Calculated properties

We ran PBE+D3(BJ) on 3R-MoSSe (remark: without LO-TO splitting) and found that its highest phonon wavenumber at q = 0 (without LO–TO splitting) is 437 1/cm. As measured, MoSSe (Janus 2H-type monolayer, P3m1) has a highest zone-centre phonon of 444 cm⁻¹ (monolayer, 10 K, Raman).

When rock-salt lead selenide is calculated with MS2 (remark: without LO-TO splitting), the highest phonon wavenumber at q = 0 (without LO–TO splitting) is 46 1/cm. When it is measured, the zone-centre TO phonon is 44 cm⁻¹ (300 K).

We ran GFN1-xTB (tight binding) on a sheet of WMoS2Se2 (+1.6% uniaxial strain along a shortest lattice vector) (remark: without LO-TO splitting) and found that its highest phonon wavenumber at q = 0 (without LO–TO splitting) is 392 1/cm.

We ran GGA-PBE on Al3PAsSb [P3m1] (remark: without LO-TO splitting) and found that its highest phonon wavenumber at q = 0 (without LO–TO splitting) is 416 1/cm.